Compound & Symmetry & System & Functional & Remark & Result & experiment \\
\hline
alpha-tungsten silicide & - & - & GGA-PBE & - & formation energy per atom -0.34 eV/atom & formation enthalpy -22 kcal/mol (C11 tetragonal) \\
MgCdHgS3 & P3m1 & - & PET-OMAD-S (machine-learned potential) & - & formation energy per atom -0.74 eV/atom & - \\
SbCl$_{3}$ (butter of antimony) & R$\bar{3}$, No. 148 & at a pressure of 1 GPa & r2SCAN+D3(BJ) & - & average volume per atom 29.7 Å^3/atom & - \\
Fe$_{2}$Co$_{2}$Pt & R3m, No. 160 & - & MACE-MPA-0 (machine-learned potential) & - & formation energy per atom 0.06 eV/atom & - \\
Pb$_{6}$HgZnTe$_{8}$ & P2/m, No. 10 & - & optB88-vdW & - & theoretical minimum direct band gap 0.443 eV & - \\
Au & Fm-3m & - & vdW-DF2 & - & elastic stiffness c44 25.53 GPa; polycrystalline Poisson's ratio ν (Hill average) 0.425; longitudinal wave velocity of the polycrystalline aggregate 2.826 km/s; aggregate shear-wave velocity V$_{S}$ 1.018 km/s; elastic-constant Debye temperature T$_{D}$ 125.9 K & C44 42 GPa (fcc, 298 K), Poisson's ratio 0.42 (hard drawn), longitudinal speed of sound 3104 m/s, transverse speed of sound 1.2 km/s (approximate), Debye temperature 170 K (fcc) \\
RbCl & Pm-3m & - & GGA-PBE & without LO-TO splitting & top zone-centre optical mode 84 cm⁻¹ & RbCl (Fm-3m): highest zone-centre phonon 118 cm⁻¹ (film, far-infrared transmission) \\
Sc$_{2}$AlGa$_{3}$N$_{6}$ & Cm, No. 8 & at a pressure of 6 GPa & HSEsol & - & theoretical electronic band gap 3.06 eV & - \\